Calculated properties

compound & symmetry & case & theory & remark & result & expt. \\
\hline
TiV2 & Fd-3m & - & WC & - & D(E) averaged from about 0.2 eV below to about 0.2 eV above E_F 2.724 states/eV per atom & - \\
MoVN2 & P4/mmm & at a pressure of 15 GPa & PBEsol & doubtful & D(E) averaged from about 0.2 eV below to about 0.2 eV above E_F 0.701 states/eV per atom; Fermi-surface average of v_F 4.666 10⁵ m/s & - \\
potassium niobium oxide (KNbO3) & P4mm & - & PBE+D3(BJ) & - & min. optical phonon freq. at Γ (imag. as negative) -122.5 cm^-1; average electronic part of the relative permittivity 5.574; static refractive index n(0) averaged over directions 2.361; birefringence (n_e − n_o) -0.261 & KNbO3 (Amm2): electronic permittivity 4.69, refractive index 2.2 (single crystal, at 633 nm); KNbO3 (orthorhombic, Amm2): size of the birefringence 0.1789 (single crystal, at 532 nm) \\
iron digermanide (FeGe2) & Fmmm & - & PBEsol & - & average volume per atom 13.8 Å³ per atom & - \\
TaSTe & F-43m & - & revPBE & doubtful & D(E) averaged from about 0.4 eV below to about 0.4 eV above E_F 0.657 states/eV per atom & - \\
Ir2Pd4Ge2Si & Pm & - & PBE & - & average volume per atom 15.3 Å³ per atom & - \\
IrCuAl4 & Cmmm & - & PBE & - & D(E) averaged from about 0.2 eV below to about 0.2 eV above E_F 0.379 states/eV per atom & - \\
K3Na2Cl5 & Immm & [010] axis strained uniaxially by -0.5% & PBEsol & - & average volume per atom 26.7 Å³ per atom & - \\
GeSiN2O & Cc & +2% [010] uniaxial strain, lateral dimensions fixed & HSE06@PBE & - & calculated E_g (direct) 5.300 eV & - \\
HfNbC2 & P4/mmm & - & r²SCAN+rVV10 & - & average volume per atom 11.7 Å³ per atom & - \\
InAlPSb & P3m1 & - & PBE+D3(BJ) & - & min. optical phonon freq. at Γ (imag. as negative) 43.86 cm^-1 & - \\
FeMnPtNi & Pmmm & - & PET-OMat-S (machine-learned potential) & not the ground state & formation energy from the elements -0.17 eV per atom & - \\
Zr2Ti2Ge3Si5 & C2 & - & r²SCAN & - & D(E) averaged from about 0.4 eV below to about 0.4 eV above E_F 0.329 states/eV per atom & - \\
CsKH6SnO6 & R3 & ε_biax = +3% in the (0001) plane & r²SCAN & - & m_e* 0.43 m_0 & - \\
anatase hafnium dioxide & - & - & GLLB-SC & - & hole effective mass (harmonic mean over directions) 1.144 m_0 & - \\
Hf2SiN4 & Pm & - & PET-OMAD-S (machine-learned potential) & - & formation energy from the elements -1.32 eV per atom & - \\
Ba2SnPbO6 & P4/mmm & at a pressure of 4 GPa & r²SCAN & - & relative change in volume ΔV/V_0 -2.726 % & - \\
NaLaAl2Ge2 & Pmm2 & - & r²SCAN & doubtful: it includes the strain energy of another functional's geometry & formation energy from the elements -0.42 eV per atom & - \\
Hf & Fm-3m & - & PET-OMAD-S (machine-learned potential) & - & average volume per atom 21.6 Å³ per atom & Hf (P63/mmc): volume 22.35 Å³/atom (diffraction) \\
TiW & Pm-3m & - & PBEsol & - & formation energy from the elements 0.09 eV per atom & - \\
NaAlSi & P4/nmm & - & PBEsol & - & bulk modulus 42 GPa & - \\
Ni3Cu5 & P2/m & - & PBE & - & formation energy from the elements 0.03 eV per atom & - \\
CaZn3O4 & Pm & - & PBE & - & calculated E_g 1.28 eV & - \\
Sr2Br3I & P-6m2 & ε_biax = +1.5% in the (10-10) plane & LDA & - & min. optical phonon freq. at Γ (imag. as negative) 13.77 cm^-1; average electronic part of the relative permittivity 2.841; static refractive index n(0) averaged over directions 1.686 & - \\
Sb2S2Te & I4/mmm & at 8 GPa & PBE & doubtful & D(E) averaged from about 0.2 eV below to about 0.2 eV above E_F 0.103 states/eV per atom & - \\
CuAu-type LiBi & - & [100] axis strained uniaxially by +2.4% & PBEsol & doubtful: the k-mesh, or the interpolation on it, may be too coarse; without LO-TO splitting & highest-frequency Γ mode without LO–TO splitting 268 cm^-1 & - \\
HfPt2SSe5 & - & two-dimensional (2D) nanosheet, +2% uniaxial strain along the shortest lattice vector & PW91 & doubtful & electron affinity (EA) 4.79 eV & - \\
Zr2Ni & I4/mcm & - & PET-OMat-S (machine-learned potential) & - & formation energy from the elements -0.33 eV per atom & formation enthalpy -112 kJ/mol (powder, calorimetry) \\
PtCo3Ti2Si2 & Pm & - & PET-OMat-S (machine-learned potential) & without LO-TO splitting & highest-frequency Γ mode without LO–TO splitting 353 cm^-1 & - \\
Mg2ZnO3 & P-3m1 & [0001] axis strained uniaxially by +1.6% & AM05+U & - & average volume per atom 9.4 Å³ per atom & - \\
Mg6ZnS7 & R-3m & [0001] axis strained uniaxially by +1% & r²SCAN+D3(BJ) & - & m_e* 0.43 m_0 & - \\
MgHgSe2 & R3m & ε_biax = -1.6% in the (0001) plane & PBE & - & min. optical phonon freq. at Γ (imag. as negative) 32.18 cm^-1 & - \\